| compound | symmetry | theory | calculated band gap [eV] | experimental value |
|---|---|---|---|---|
| RbP$_3$O$_8$ | P1 | DFT-r2SCAN | 5.8 | - |
| LiNa$_2$BO$_3$ | P2$_1$/m | DFT-HSE06 | 5.1 | - |
| chalcopyrite CuBS$_2$ | - | DD-r2SCANH with spin-orbit coupling | 2.8 | optical gap = 3.61 eV (at an unstated temperature, by diffuse reflectance, on a powder) |
| ordered K$_{0.5}$Na$_{0.5}$FeO$_2$ | C222$_1$ | DFT-PBE | 1.5 | - |
| RhNi$_2$GdB | P4/mmm | DFT-r2SCAN | 0.0 | - |
| Sn$_2$OTe | P2$_1$/m | r2SCAN+rVV10 | 0.4 | - |
| VNa$_3$O$_4$ | P6$_3$mc | DFT-HSE06 | 5.7 | - |
| cubic ZrCaO$_3$ | - | DFT-HSE06 | 4.9 | - |
| Fe$_2$Ba$_2$O$_5$ | I4/mmm | r2SCAN+U | 1.1 | - |
| TaI$_5$ | P6$_3$/mmc | DFT-HSE06 | 2.2 | - |
| TaAgRb$_2$S$_4$ | Fddd | DFT-HSE06 | 3.1 | - |
| BaBe(BF4)F3 | R3m | DFT-HSE06 | 9.4 | - |